Simulation summary

HSE gives UAu2 (Cmmm) a calculated band gap of 0.00 eV. HSE predicts that CoNiSi2Zr (F222, orthorhombic) (on the lattice of CoPdZrSi2) has a calculated band gap of 0.00 eV. HSEsol gives CoFe3Ni6Pd2 (P4mm, tetragonal) (+1.5% biaxial strain in the (110) plane, other dimensions held) a calculated band gap of 0.00 eV. HSE06+D3(BJ) gives C4H5IN2O (P-1, triclinic) (at 8 GPa) a calculated band gap of 4.25 eV. HSEsol gives Cu3Ni2Ru (Pm, monoclinic) (-1% biaxial strain in the (010) plane) a calculated band gap of 0.00 eV. optB86b-vdW predicts that CuGeO3 (R3c, rhombohedral) has a calculated band gap of 0.00 eV. Experimentally, CuGeO3 (orthorhombic chain germanate, Pmma) has a band gap of 3.5 eV (optical absorption). DFT-LDA gives Mo2Zr2S5Te3 (P3m1) (on the lattice of Mo2W2S5Te3) a calculated band gap of 0.00 eV. B3LYP gives ordered Zn0.4Hg0.6Te (I-4m2, tetragonal) (on the lattice of Cd2Hg3Te5) a calculated band gap of 0.55 eV. WC predicts that AlFeGe (I4mm, tetragonal) has a calculated band gap of 0.00 eV. r²SCAN gives α-Ti (P63/mmc) (+1% biaxial strain in the (11-20) plane, other dimensions held) a calculated band gap of 0.00 eV. In the lab, unstrained Ti (P63/mmc) shows a band gap of 0 eV (a metal, no gap). r2SCAN+D3(BJ) gives Se6SnTe2Zr3 (P1, triclinic) (at 1 GPa) a calculated band gap of 0.00 eV. HSE predicts that CuIn3S2Sb2 (P-4m2, tetragonal) has a calculated band gap of 0.20 eV. AM05 predicts that CuMoRu (I4mm, tetragonal) has a calculated band gap of 0.00 eV. HISS gives AuPdSn6 (R-3, rhombohedral) (on the lattice of NiAuSn6) a calculated band gap of 0.00 eV. HSE gives HgSe (I4/mmm, tetragonal) a calculated band gap of 0.00 eV. Experimentally, HgSe (F-43m) has a band gap of 0.0 eV (zero-gap material). HSE predicts that GaN3SiZn (Cc, monoclinic) has a calculated band gap of 4.26 eV. HSE gives Ge2Ta2W (P4/mbm, tetragonal) (+3% biaxial strain in the (001) plane, other dimensions held) a calculated band gap of 0.00 eV. HSEsol gives KHSO3 (P-1) a calculated band gap of 6.30 eV. HSE06+D3 predicts that dry ice (CO2) (+3% uniaxial strain along [110]) has a calculated band gap of 8.53 eV. DFT-LDA gives Au2Ba2LuTe6Y (C2/m, monoclinic) a calculated band gap of 0.42 eV. HSE06+D3(BJ) gives CH4N2O (P-421m, tetragonal) (at 3 GPa) a calculated band gap of 6.82 eV. As measured, CH4N2O (P-421m) at ambient pressure has an optical gap of 6.18 eV (optical data). AM05 gives MoNZr2 (Immm, orthorhombic) a calculated band gap of 0.00 eV. evGW@r2SCAN gives FeGaI6 (Cm) (at 0.5 GPa) a calculated band gap of 4.47 eV. PBEsol+DMFT gives NPRu (Pmn21, orthorhombic) (Pmn21 order) a calculated band gap of 0.00 eV. optB86b-vdW predicts that AgCu2 (C2/m, monoclinic) has a calculated band gap of 0.00 eV. HSE gives ordered Cs0.5Rb0.25K0.25CdP (C2/m, monoclinic) (-1% biaxial strain in the (010) plane) a calculated band gap of 1.01 eV. HSE06@PBE predicts that perovskite LaLuO3 (-3.6% biaxial strain in the (100) plane, other dimensions held) (remark: doubtful: a single step from semilocal orbitals may not be sound here) has a calculated band gap of 7.45 eV. Experiment gives LaLuO3 (Pnma) an optical gap of 5.6 eV (at an unstated temperature, on a single crystal). rev-vdW-DF2 predicts that TaTi2Se4Te2 (P3m1) (-1% biaxial strain in the (0001) plane) has a calculated band gap of 0.00 eV. HSE predicts that CdGa2Ni6 (C2/m, monoclinic) has a calculated band gap of 0.00 eV. HSE predicts that O6Sr2TiW (C2/m, monoclinic) (-2.4% uniaxial strain along [100]) has a calculated band gap of 0.00 eV. GGA-PBEsol gives ordered Hf0.5Ti0.5N (Pmmn, orthorhombic) a calculated band gap of 0.00 eV. HSE predicts that B3 BeS (+1.5% biaxial strain in the (111) plane) has a calculated band gap of 4.03 eV. Experimentally, unstrained BeS (F-43m) has a band gap of 5.5 eV.